DFT results

orthorhombic Mg2ZrIn5 (No. 21); vdW-DF2; mean density of states in a window of roughly ±0.4 eV centred on EF 0.579 states/eV per atom
trigonal SrAl2Ge2O8 (No. 147); DD-RSH-CAM; calculated smallest direct gap 8.576 eV
chalcopyrite copper gallium sulfide (No. 122), under biaxial strain of -0.75% in the (001) plane; DFT-PBEsol (remark: without LO-TO splitting); highest phonon wavenumber at q = 0 (without LO–TO splitting) 360 cm^-1 [measured: unstrained CuGaS2 (chalcopyrite, I-42d): highest zone-centre phonon = 372 cm⁻¹ (Raman spectroscopy)]
ZrTiPt2Si2 (P-4m2); DFT-r2SCAN; directional harmonic mean hole mass ⟨1/mh*⟩⁻¹ 0.571 m₀
TiRh2Ga (I4/mmm); DFT-HSE06; calculated electronic band gap 0.00 eV
Mo2Zn (P-3m1); DFT-PBEsol (remark: without LO-TO splitting); highest phonon wavenumber at q = 0 (without LO–TO splitting) 228 cm^-1
tetragonal Ba2ScO3F (No. 129); SevenNet-l3i5+D3(BJ) (machine-learned potential); lowest q = 0 optical phonon frequency ν_opt (minus sign if imaginary) 43.57 cm^-1
tetragonal PtNiCuAl3 (No. 99); DFT (LDA); mean density of states in a window of roughly ±0.2 eV centred on EF 0.293 states/eV per atom
orthorhombic BaCu3O4 (No. 65), uniaxially strained by +3% along [001]; BEEF-vdW; magnetic moment per atom 0.09 μ_B/atom
orthorhombic Li4Al3 (No. 71); DFT-PBEsol; calculated electronic band gap 0.00 eV
tetragonal LaFe2In2B (No. 123); DFT-r2SCAN; volume 17.2 Å³ per atom
monoclinic V4C3 (No. 12); DFT-r2SCAN; density 5.741 g/cm3; ⟨dNN⟩ 1.990 Å; unit-cell parameter a 10.52 Å; b 2.934 Å; cell parameter along the c axis 5.047 Å; interaxial angle β in the conventional cell 117.0 °
tetragonal FrCs4HBr4 (No. 87), uniaxially strained by -1.5% along [100]; DFT-HSE06 (remark: without LO-TO splitting); highest phonon wavenumber at q = 0 (without LO–TO splitting) 399 cm^-1
tetragonal LaPd3Si (No. 99); DFT-r2SCAN; volume 18.8 Å³ per atom
NaPS2 (Cc); DFT-PBEsol; volume 22.3 Å³ per atom
Y2SSe2 (C2/m); DFT-r2SCAN (remark: doubtful); electron effective mass m* 0.43 m₀
cubic diamond (carbon), under biaxial strain of -1.2% in the (110) plane; DFT-r2SCAN; volume 5.5 Å³ per atom [measured: unstrained C (Fd-3m): volume = 5.67 Å³/atom (313 K, diffraction)]
Ba2CdAs2 (Cmc21); MACE-MPA-0 (machine-learned potential); volume 33.5 Å³ per atom [measured: volume = 32.18 Å³/atom (150 K, diffraction)]
monoclinic copper germanium sulfide, under biaxial strain of -1.5% in the (001) plane; PET-OMat-S (machine-learned potential); volume 18.4 Å³ per atom
Sr2Ta2O7 (Cmcm); GW (G0W0 from PBEsol); calculated electronic band gap 4.66 eV [measured: band gap = 4.6 eV]
SrPbO3 (R-3); r²SCAN+rVV10; electron effective mass m* 0.37 m₀
cubic ZrMnCoGe (No. 216), lattice fixed to that of TiMnCoGe; DFT-PBEsol; magnetic moment per atom 0.00 μ_B/atom
orthorhombic Al2BiSbO8 (No. 71); HSE12; volume 10.5 Å³ per atom
rhombohedral ScIn3S6 (No. 146); SevenNet-l3i5 (machine-learned potential); B0 72 GPa
trigonal ScAg2InO4 (No. 164); DFT (LDA); calculated smallest direct gap 1.492 eV
rhombohedral Cs4HgP2 (No. 166); DFT-r2SCAN; density 4.150 g/cm3; ⟨dNN⟩ 3.096 Å; unit-cell parameter a 6.224 Å; cell parameter along the c axis 28.42 Å; avg. 1NN shell distance (Cs site) 3.982 Å
rhombohedral SnGe4Se4Te (No. 160); DFT-r2SCAN; volume 25.5 Å³ per atom
B19 MoRh (Pmma); MS-PBEl; volume 14.4 Å³ per atom
orthorhombic InAl2NAs2 (No. 44), under biaxial strain of -2.25% in the (100) plane; DFT-HSE06; lowest q = 0 optical phonon frequency ν_opt (minus sign if imaginary) 103.1 cm^-1
orthorhombic MgCdZn2O4 (No. 65); N12; static dielectric constant κ 26.7
β-TaNO (No. 14), (010) in-plane biaxial strain of +1.6%, no out-of-plane cell relaxation; DFT-PBEsol; calculated electronic band gap 1.93 eV [measured: unstrained TaNO (P21/c): band gap = 2.5 eV (approximate value)]
orthorhombic K2VCl3F (No. 71); DFT-HSE06 (remark: not the ground state); largest local magnetic moment (spin contribution) 2.404 μ_B